Benchmark for C4H8Cl2N8Zn (P-1)

### Volume
| source | value | notes |
|---|---|---|
| r2SCAN+rVV10 | 11.57 Å³/atom | calculated |
| measured | 12.40 Å³/atom | diffraction |